Crystal; Space group; Method; Remark; Energy of formation [eV/atom]; observed
P-phase NbNaO3; -; HSE06+D3; -; -2.61; formation enthalpy -1287 kJ/mol (orthorhombic, 298 K)
PtMo; #51; RPBE; -; -0.32; -
Sr2Si5N8; #31; SCAN; -; -1.40; -
Ag2Lu; #139; B3LYP; -; -0.35; -
CsCl-type CsBr; #221; r²SCAN+D3; -; -2.06; formation enthalpy -395 kJ/mol, or -2.05 eV/atom (298 K)
Zn2MoO7Te; #4; HSE06; -; -1.57; -
Ti3Na2O7; #11; r²SCANh; -; -3.05; formation enthalpy -3482 kJ/mol (298 K, Kubaschewski's thermochemical tables)
V2Ta Laves phase; #227; HSE06+D3; -; -0.15; -
Hg3Bi2S2Cl8; #12; r²SCAN+D4; -; -0.93; -
CdCl2; #166; LAK; -; -1.53; formation enthalpy -391.5 kJ/mol, or -1.353 eV/atom (298 K)
ThOTe; #129; r²SCAN0; it relaxed far from the starting structure; -3.04; -
Sb2O5; #15; PBE; -; -1.18; formation enthalpy -1.45 eV/atom (298 K)